{"formula": "Cu2HgSnTe4", "sg": "I-42m", "case": "Cu-site W, substituted fraction x = 1/8", "xc": "r2SCAN+D3(BJ)-ATM", "remark": "doubtful", "energy of substitution [eV]": 3.35}
{"formula": "V4SbSe8", "sg": "F-43m", "case": "(001)-oriented surface, 10.2 Å slab", "xc": "r²SCAN", "surface energy [J m⁻²]": 0.17}
{"formula": "YGa2AlN4", "sg": "Pmm2", "case": "neutral Ga monovacancy, periodic cell with 32 atoms", "xc": "HSE06", "mean outward displacement of first-shell atoms from the defect site [Å]": 0.269, "largest displacement of a host atom [Å]": 0.395}
{"formula": "Zr2Sn3Se10", "sg": "C2/m", "xc": "LDA (VWN)", "computed minimum direct band gap [eV]": 0.635}
{"formula": "BiSF", "sg": "P63mc", "case": "neutral F vacancy, 24-atom cell, from the pure elements", "xc": "HSE06", "remark": "doubtful: it includes the strain energy of another functional's geometry", "formation energy E_f [eV]": 4.22}
{"formula": "Cd6STe5", "sg": "P3m1", "case": "Ga substituting for Cd (site 4 of 6), 1 in 18", "xc": "r²SCAN", "unit-cell parameter a [Å]": 4.554, "c-axis length [Å]": 22.36, "average bond length at the dopant site (4 nearest neighbors) [Å]": 2.750, "volume change per atom [%]": -0.178}
{"formula": "Ta2AgAl3", "sg": "P6_3/mmc", "xc": "HSE06", "density of states N(E) averaged over approximately E_F ± 0.4 eV [states/eV per atom]": 0.193}
{"formula": "LaTi7Ni4", "sg": "I-4m2", "case": "intermediate pair configuration", "xc": "SevenNet-l3i5 (machine-learned potential)", "energy of the pair relative to the two isolated defects [eV]": -0.086}
{"formula": "Ba2IrO6", "sg": "Fm-3m", "case": "(110)-oriented surface, 11.4 Å slab", "xc": "GGA-PBEsol", "density of states N(E) averaged over approximately E_F ± 0.2 eV [states/eV per atom]": 0.685}
{"formula": "Ba3SrMg8", "sg": "P3m1", "xc": "HSEsol", "density of states N(E) averaged over approximately E_F ± 0.4 eV [states/eV per atom]": 0.670}
{"formula": "MoMnGaC", "sg": "P-3m1", "case": "(11-20)-oriented surface, 5.9 Å slab", "xc": "PET-OMat-S (machine-learned potential)", "surface energy [J m⁻²]": 2.02}
{"formula": "Cu3Nb2O8", "sg": "P-1", "case": "Nb-site Mo, substituted fraction x = 1/4", "xc": "r²SCAN", "remark": "not the ground state", "unit-cell parameter a [Å]": 5.182, "b lattice parameter [Å]": 5.479, "c-axis length [Å]": 5.994, "average bond length at the dopant site (6 nearest neighbors) [Å]": 1.963, "volume change per atom [%]": -0.748}
{"formula": "MgYCoCu3", "sg": "R3m", "xc": "r2SCAN-L", "ΔH_f [eV per atom]": -0.15}
{"formula": "chalcopyrite CdSnSb2", "case": "(110)-oriented surface, 9.2 Å slab", "xc": "GGA-PBEsol", "surface energy [J m⁻²]": 0.46}
{"formula": "ScZr7", "sg": "Immm", "case": "(010)-oriented surface, 9.8 Å slab", "xc": "N12", "density of states N(E) averaged over approximately E_F ± 0.2 eV [states/eV per atom]": 1.397}
{"formula": "La4Ge3", "sg": "I-43d", "case": "neutral Ge interstitial, 28-atom supercell, La-rich conditions", "xc": "GGA-PBEsol", "formation energy E_f [eV]": 2.61}
{"formula": "tetragonal zircon BiVO4", "lab value": "volume 14.63 Å³/atom (diffraction)", "xc": "r2SCAN+D3(BJ)-ATM", "atomic volume [Å³ per atom]": 14.2}
{"formula": "Ga6AlP3As4", "sg": "Cm", "case": "neutral Al interstitial, 42-atom simulation cell, with respect to the elemental phases", "xc": "HSE06", "remark": "doubtful: it includes the strain energy of another functional's geometry", "formation energy E_f [eV]": 3.53}
{"formula": "ScAu4", "sg": "I4/m", "case": "(001) surface, 8.1 Å film", "xc": "HSE06", "computed electronic band gap [eV]": 0.00}
{"formula": "Ba3Y2O6", "sg": "I4/mmm", "case": "(101) surface, 8.5 Å film", "xc": "LDA", "computed minimum direct band gap [eV]": 3.104}
{"formula": "Pd3In2S2", "sg": "R-3m", "case": "neutral In monovacancy (6-fold site), periodic cell with 28 atoms", "xc": "r²SCAN", "density of states N(E) averaged over approximately E_F ± 0.4 eV [states/eV per atom]": 0.415}
{"formula": "SrAlSiH", "sg": "P3m1", "xc": "r2SCAN+D3(BJ)", "atomic volume [Å³ per atom]": 18.8}
{"formula": "Zr3IrRhAuZn3", "sg": "P3", "case": "Ag substituting for Ir, 1 in 6", "xc": "r2SCAN+rVV10", "density of states N(E) averaged over approximately E_F ± 0.4 eV [states/eV per atom]": 0.590}
{"formula": "LuScO3", "sg": "Pnma", "case": "(100)-oriented surface, 11.3 Å slab", "xc": "SevenNet-0 (machine-learned potential)", "surface energy [J m⁻²]": 1.21}
{"formula": "Pd5CuIn2", "sg": "Pbam", "case": "neutral N interstitial, 32-atom cell", "xc": "HSE06", "density of states N(E) averaged over approximately E_F ± 0.4 eV [states/eV per atom]": 0.248}
{"formula": "MgCd4O5", "sg": "I4/m", "case": "(001)-oriented surface, 9.2 Å slab", "xc": "HSE06", "electron affinity (EA) [eV]": 3.89}
{"formula": "A15 V3Au", "case": "Au-site Mg, substituted fraction x = 1/8", "xc": "GGA-PBEsol", "density of states N(E) averaged over approximately E_F ± 0.4 eV [states/eV per atom]": 1.337}
{"formula": "SiGeSb2Se6", "sg": "R3", "xc": "r2SCAN+D3(BJ)", "atomic volume [Å³ per atom]": 26.5}
{"formula": "SrAu2ZnSn", "sg": "I-4m2", "case": "(100)-oriented surface, 11.0 Å slab", "xc": "HSE06", "computed electronic band gap [eV]": 0.00}
{"formula": "MoCr8", "case": "thin (101)-oriented layer, slab thickness ca. 8 Å, Miller indices {310} referred to the underlying cubic lattice", "xc": "HSE06", "computed electronic band gap [eV]": 0.00}
{"formula": "Zn2SnO4", "sg": "Cmmm", "case": "(110)-oriented surface, 4.8 Å slab", "lab value": "Zn2SnO4 (Fd-3m): electron affinity 4.33 eV", "xc": "HSE06", "electron affinity (EA) [eV]": 3.75}
{"formula": "rock salt NaCl", "case": "(001)-oriented surface, 11.2 Å slab", "lab value": "bulk NaCl (NaCl structure, Fm-3m): band gap 8.5 eV (approximate value)", "xc": "HSE06@PBE", "computed minimum direct band gap [eV]": 6.381}